{"formula": "Ca4PbS5", "sg": "#87", "xc": "r2SCAN+rVV10", "calculated density [g cm⁻³]": 3.71, "energy relative to the most stable decomposition products [meV per atom]": 14, "cohesive energy of the solid [eV atom⁻¹]": 4.84}
{"formula": "KCuHfS3", "sg": "#63", "xc": "r2SCAN+rVV10", "computed E_gap [eV]": 0.95, "experiment": "band gap = 1.7 eV (powder, diffuse reflectance)"}
{"formula": "Rh2ZnIn", "sg": "#225", "case": "(331) slab", "xc": "r2SCAN+rVV10", "work function [eV]": 4.63}
{"formula": "LaY3Hf2Ta2N10", "sg": "Amm2", "xc": "r²SCAN", "mean atomic volume [Å^3/atom]": 13.1}
{"formula": "Pb3HgRu4O14", "sg": "#53", "xc": "r²SCAN", "bulk modulus B [GPa]": 147}
{"formula": "Tm5Ru2", "sg": "#15", "case": "(110) slab", "xc": "r²SCAN", "work function [eV]": 3.02}
{"formula": "RbBa2Pt8", "sg": "#160", "case": "(10-17) slab", "xc": "r²SCAN", "specific surface energy [J/m2]": 1.02}
{"formula": "SrLaCrGeO6", "sg": "#216", "xc": "r2SCAN+rVV10", "max. atomic moment [Bohr magnetons]": 2.34, "μ0M [T]": 0.00, "energy of the lowest non-ferromagnetic order relative to the ferromagnetic state [meV per magnetic atom]": -11}
{"formula": "Cu2WTe4", "sg": "#114", "xc": "rev-vdW-DF2", "ΔEf [eV atom⁻¹]": 0.04}
{"formula": "Nb6I13F", "sg": "C2221", "xc": "r2SCAN+rVV10", "mean atomic volume [Å^3/atom]": 34.5}
{"formula": "Ca3VO4", "sg": "#166", "xc": "r2SCAN+U", "ΔEf [eV atom⁻¹]": -2.99}
{"formula": "K2CuHgInS4", "sg": "C2/c", "case": "(010) surface", "xc": "r²SCAN", "specific surface energy [J/m2]": 0.19}
{"formula": "CoOsSiP7", "sg": "#7", "case": "(010) slab, treated as non-magnetic", "xc": "r²SCAN", "specific surface energy [J/m2]": 1.47}
{"formula": "Sr2ZrSiO6", "sg": "#225", "xc": "r²SCAN", "calculated density [g cm⁻³]": 5.54, "energy relative to the most stable decomposition products [meV per atom]": 77, "cohesive energy of the solid [eV atom⁻¹]": 6.46}
{"formula": "BiW2Se3SBr2Cl", "sg": "#5", "xc": "HSEsol", "net magnetic moment μ [μB per atom]": 0.00}
{"formula": "PtIrSe2IF", "sg": "#2", "xc": "rev-vdW-DF2", "mean atomic volume [Å^3/atom]": 24.6}
{"formula": "K2FeGeSi2O9", "sg": "P-1", "xc": "r2SCAN+U", "remark": "the magnetic order is undecided", "net magnetic moment μ [μB per atom]": 0.27}
{"formula": "YMg2Au", "sg": "#63", "xc": "r²SCAN", "bulk modulus B [GPa]": 65}
{"formula": "KLaHf2Au4Ga4", "sg": "#187", "xc": "a learned potential, on slabs that it relaxed and DFT didn't", "mean surface energy γ of the equilibrium morphology (slabs relaxed by ML force field, not by DFT) [J/m2]": 0.98, "surface area share of the dominant form in the equilibrium morphology (slabs relaxed by ML potential, not DFT) [%]": 50, "equilibrium morphology flatness from MLFF-optimised slabs without DFT re-optimisation": 2.58, "Wulff shape elongation (MLIP-relaxed slabs, no DFT relaxation)": 1, "sphericity Ψ of the Wulff construction from slabs optimized with a machine-learned interatomic potential and not with DFT": 0.81}
{"formula": "ZrSiSe", "sg": "#129", "xc": "r2SCAN+rVV10", "net magnetic moment μ [μB per atom]": 0.00}
{"formula": "GdBiV5O14(PO4)", "sg": "#1", "xc": "HSE06", "computed minimum direct band gap [eV]": 4.07}
{"formula": "Cs3VO4", "sg": "Pnma", "xc": "r²SCAN", "computed E_gap [eV]": 4.35}
{"formula": "BaSrO2", "sg": "R-3m", "xc": "HSE06", "computed E_gap [eV]": 3.98}
{"formula": "SbAsTe3", "sg": "#159", "xc": "r2SCAN+rVV10", "interlayer sliding barrier [meV Å⁻²]": 0.63}